First-principles data

MN15-L predicts that Ca2FeO3Br [P4/nmm] (remark: not the ground state) has a max. atomic spin moment ms of 4.220 μB.

WC gives MnRh3Ga2 [P-3m1] (parallel spin alignment) a max. atomic spin moment ms of 3.577 μB.

HISS predicts that NaUO3 [Pm-3m] has a max. atomic spin moment ms of 0.863 μB. When NaUO3 (Pnma) is measured, the ordered moment is 0.2 μB (for U, roughly, at a low temperature, by neutron diffraction, on a powder).

PBEsol+U predicts that Ba2Fe2O5 [P4/mmm] (spin spiral, turn angle 90°) has a max. atomic spin moment ms of 3.691 μB. In the lab, BaFeO2.5 (monoclinic vacancy-ordered perovskite, P21/c) shows an ordered moment of 3.8 μB (for Fe, 300 K, neutron powder diffraction).